Computed values

Re2Co3Zn (P-3m1) was studied in BLYP (remark: doubtful: it includes the strain energy of another functional's geometry), where its formation energy equals 0.2 eV per atom.
Within PET-OMat-S (machine-learned potential), tetragonal Nb$_5$Ag$_2$ (I4/mmm) (+1.2% isotropic strain within the (110) plane) is found to have an energy relative to the unstrained cell of 2.375 meV/atom and a mean in-plane stress, positive in tension of 1.716 GPa.
cubic PuZn$_2$ (Fd$\bar{3}$m) was studied in PET-OMat-S (machine-learned potential), where its longitudinal speed of sound in a polycrystal equals 2.908 km/s, its transverse speed of sound in a polycrystal equals 1.565 km/s and its elastic Debye temperature equals 195.0 K.
Within AM05, tetragonal Ti$_6$Ga$_2$C (P4/mmm) (remark: doubtful: it includes the strain energy of another functional's geometry) is found to have a formation energy of -0.5 eV per atom.
Within WC, V2Nb2CN (P3m1) is found to have a density of states within about 0.2 eV of the Fermi level of 0.476 states/eV per atom.
Within r2SCAN meta-GGA, hexagonal Cu$_3$Ag (P6$_3$/mmc) is found to have a density of 9.539 g/cm³, a mean distance to the nearest neighbour of 2.571 Å, a lattice constant a of 5.297 Å, a lattice constant c of 4.277 Å and a mean distance from the Ag site to its 12 nearest neighbours of 2.657 Å.
Within HSE06 hybrid DFT, triclinic Pt$_6$Cu$_8$SnPb (P$\bar{1}$) (biaxially strained by -1.5% in the (001) plane, cell otherwise fixed) is found to have a density of states within about 0.4 eV of the Fermi level of 0.230 states/eV per atom.
Within TPSS, tetragonal Y$_5$AuIn$_4$ (P4/mmm) is found to have a density of states within about 0.2 eV of the Fermi level of 0.717 states/eV per atom.
Within r2SCAN+rVV10, monoclinic VSTe (P2/m) is found to have a formation energy of -0.8 eV per atom.
Within DFT (PBEsol), hexagonal PtGe (P6$_3$/mmc) is found to have a formation energy of -0.5 eV per atom. Experimentally, PtGe (Pnma) has a formation enthalpy of -90.79 kJ/mol (direct synthesis calorimetry).
monoclinic Cs$_4$BiAsO$_5$ (Cm) was studied in v2-sregTM (remark: doubtful), where its hole mass (harmonic mean over directions) equals 3.814 m_e.
Within WC, triclinic CaAgAuSiTe$_3$Se (P1) is found to have a mean electron effective mass of 0.49 electron masses.
An isolated sheet of ordered W$_{0.5}$Mo$_{0.5}$O$_3$ (biaxial in-plane strain ε = -1%) was studied in SCAN (remark: doubtful), where its electron affinity equals 7.7 eV.
Within r2SCAN meta-GGA, cubic ZrCoPtAl (F$\bar{4}$3m) (constrained to the TiCoPtAl lattice) is found to have a net magnetic moment of 0.5 μB per atom.
Within r2SCAN meta-GGA, triclinic Co$_2$NiIr$_2$Al$_5$ (P$\bar{1}$) is found to have a density of states within about 0.4 eV of the Fermi level of 0.398 states/eV per atom.
Within PET-OMat-S (machine-learned potential), Cu2HgSnS2Te2 (C2) (remark: without LO-TO splitting) is found to have a highest zone-center phonon frequency of 287 cm⁻¹.